With rev-vdW-DF2, we obtain for NbW3S8 (Pm) a mean atomic volume of 18 Å3/atom.

With rVV10, we obtain for TiFeI6 (R3) a mean atomic volume of 35 Å3/atom.

Calculations on β-GaSe (P6_3/mmc) with PET-OMAD-S+D3(BJ) (machine-learned potential) yield a mean atomic volume of 23 Å3/atom. Experiment gives it a volume of 24.24 Å³/atom (diffraction).

With DFT-PBE, we obtain for vacancy-ordered double perovskite Rb2TeCl6 (Fm-3m) a mean atomic volume of 32 Å3/atom. Measurements on it find a volume of 29.77 Å³/atom (diffraction).

With CHGNet 0.3.0+D3(BJ) (machine-learned potential), we obtain for perovskite NaZnF3 a mean atomic volume of 12 Å3/atom. In experiments on it, the volume is 11.72 Å³/atom (293 K, diffraction).

Calculations on Co2As (Pnma) with PET-OMat-S (machine-learned potential) yield a mean atomic volume of 12 Å3/atom. Experimentally, Co2As (P-62m) has a volume of 12.40 Å³/atom (diffraction).

With PET-OMat-S (machine-learned potential), we obtain for HfZrTi2O8 (P1) a mean atomic volume of 11 Å3/atom.

With DFT (r2SCAN), we obtain for rhombohedral CsGeBr3 (R3m) a mean atomic volume of 36 Å3/atom.